Computed values

formula & symmetry & system & method & remark & maximum zone-center phonon frequency (no LO-TO splitting) [cm-1] & expt. \\
\hline
ordered Mg$_{4.5}$Cd$_{0.5}$In & P-3m1, No. 164 & - & MACE-MPA-0 (machine-learned potential) & without LO-TO splitting & 215 & - \\
Zr$_{4}$InN$_{2}$S & P-6m2, No. 187 & - & SevenNet-0 (machine-learned potential) & without LO-TO splitting & 407 & - \\
Mg$_{2}$CuAlSe$_{4}$ & I-42m, No. 121 & - & DFT-PBEsol & without LO-TO splitting & 343 & - \\
Nb$_{2}$CN & P3m1, No. 156 & - & DFT-PBEsol & without LO-TO splitting & 658 & - \\
PoSe$_{2}$ & C2/m, No. 12 & - & PET-MAD-S 1.6+D3(BJ) (machine-learned potential) & without LO-TO splitting & 166 & - \\
WTlOBr4 & C2/m & -0.8% biaxial strain in the (100) plane & rVV10 & without LO-TO splitting & 528 & - \\
In$_{2}$BSb$_{3}$ & P3m1, No. 156 & - & PET-MAD-S 1.6+D3(BJ) (machine-learned potential) & without LO-TO splitting & 541 & - \\
K$_{2}$CdCl$_{2}$Br$_{2}$ & I4/mmm, No. 139 & - & SOGGA & without LO-TO splitting & 259 & - \\
ordered Mg$_{0.2}$Cd$_{0.8}$S$_{0.4}$Se$_{0.6}$ & R3m, No. 160 & -4.5% uniaxial strain along [0001], other dimensions held & DFT-r2SCAN & without LO-TO splitting & 332 & - \\
wurtzite CdTe & P6$_{3}$mc, No. 186 & -0.5% uniaxial strain along [0001] & DFT-r2SCAN & without LO-TO splitting & 144 & unstrained CdTe (F-43m): highest zone-centre phonon = 141 cm⁻¹ (Raman scattering) \\
Li$_{2}$VI$_{3}$F & Immm, No. 71 & - & DFT-r2SCAN & without LO-TO splitting & 450 & - \\
LuSbI$_{6}$ & C2, No. 5 & +2% biaxial strain in the (001) plane & HSE06+D3(BJ) & without LO-TO splitting & 162 & - \\
BaGa$_{5}$ & P6/mmm, No. 191 & - & DFT-PBEsol & without LO-TO splitting & 172 & - \\
GaAl$_{2}$P$_{3}$ & Pmn2$_{1}$, No. 31 & - & DFT-r2SCAN & without LO-TO splitting & 459 & - \\
CuNi$_{2}$InSb & P3m1, No. 156 & - & PET-OMat-S (machine-learned potential) & without LO-TO splitting & 249 & - \\
ZrNi$_{3}$Si$_{2}$ & P6/mmm, No. 191 & - & BEEF-vdW & without LO-TO splitting & 440 & - \\
CrFe$_{2}$Pd$_{2}$ & I4/mmm, No. 139 & - & PET-OMat-S (machine-learned potential) & without LO-TO splitting & 247 & - \\
B2 LiPd & - & - & DFT-HSE06 & without LO-TO splitting & 361 & - \\
Ag2ZnSnS4 & I-4 & at 2 GPa & PET-OMAD-S (machine-learned potential) & without LO-TO splitting & 345 & - \\
CsRbMg$_{3}$SiAs$_{4}$ & P2, No. 3 & +1.5% shear strain between [010] and [100] & DFT-r2SCAN & without LO-TO splitting & 379 & - \\
ZrMn2O6 & P-31m & at 2.5 GPa & DFT-HSE06 & not the ground state; without LO-TO splitting & 792 & - \\
Ti2N2O & Cmc21 & - & DFT-PBEsol & without LO-TO splitting & 870 & - \\
ordered Cd$_{0.6}$Zn$_{0.4}$S$_{0.8}$Se$_{0.2}$ & R3m, No. 160 & -1.5% uniaxial strain along [11-20] & MACE-MPA-0 (machine-learned potential) & without LO-TO splitting & 308 & - \\
Ba$_{2}$SrS$_{3}$ & P-3m1, No. 164 & - & rev-vdW-DF2 & without LO-TO splitting & 248 & - \\